Calculated properties

| Crystal | Symmetry | System | Theory | Volume [Å³ per atom] | experimental value |
|---|---|---|---|---|---|
| MoAlSi | Fdd2 | - | r²SCAN | 14.2 | - |
| Y3Ni2 | Cmmm | no spin | r²SCAN | 22.8 | Y3Ni2 (P41212): volume 23.09 Å³/atom (diffraction) |
| (NH4)2(Br3)Br | P2221 | - | r2SCAN+rVV10 | 14.8 | - |
| orthorhombic TlCdBr3 | Pnma | - | HSEsol | 29.3 | volume 29.86 Å³/atom (diffraction) |
| triclinic TlC4F | P1 | - | r2SCAN+rVV10 | 14.2 | - |
| SrBeH4 | I41/amd | - | r²SCAN | 10.6 | - |
| monoclinic In3S5 | C2 | - | r²SCAN | 25.4 | - |
| rhombohedral Ca2N | R-3m | - | r2SCAN+rVV10 | 23.7 | volume 24.02 Å³/atom (298 K, diffraction) |